First-principles data

Q: What does PBEsol give for a 2D slab of TiSn$_2$Se$_6$ (biaxial strain ε$_∥$ = +2%)?
A: The work function is 5.82 eV.

Q: What does HSE06 give for orthorhombic Al$_4$B$_3$As$_7$ in Imm2?
A: The calculated E$_{gap}$ is 1.40 eV.

Q: What does rSCAN give for tetragonal FePt$_3$ in P4/mmm (remark: not the ground state)?
A: The net magnetization is 1.07 μB/atom.
As measured, Fe0.25Pt0.75 (alloy, Fm-3m) has a saturation moment per atom of 0.94 μB (4.2 K, magnetization).

Q: What does PBEsol give for tetragonal Pt$_5$CuZn$_4$ in P4/mmm?
A: The E$_{form}$ is -0.48 eV atom⁻¹.

Task: estimate the PBEsol result for rhombohedral Ba$_2$Rh$_2$Zn in R$\bar{3}$m (remark: doubtful).
Answer: density of states N(E) averaged over approximately E$_F$ ± 0.2 eV 1.064 states/eV per atom

Q: What does PET-OMat-S (machine-learned potential) give for monoclinic RbAg$_2$AuSe$_2$ in C2/m?
A: The atomic volume is 33.0 Å³ per atom.

Task: estimate the PET-MAD-S 1.6 (machine-learned potential) result for monoclinic IrInS$_4$ in P2/m (lattice parameters set to IrAuS$_4$ values).
Answer: G$_H$ 37.83 GPa, isotropic Young's modulus in the Voigt–Reuss–Hill (VRH) scheme 92.50 GPa, Poisson's ratio (Hill) 0.223, longitudinal acoustic velocity (polycrystalline average) 4.077 km s⁻¹, polycrystalline transverse sound velocity 2.436 km s⁻¹ and θ$_D$^el 301.4 K

Task: estimate the WC result for tetragonal MnPd$_6$In in P4/mmm (remark: doubtful: it includes the strain energy of another functional's geometry).
Answer: E$_{form}$ -0.31 eV atom⁻¹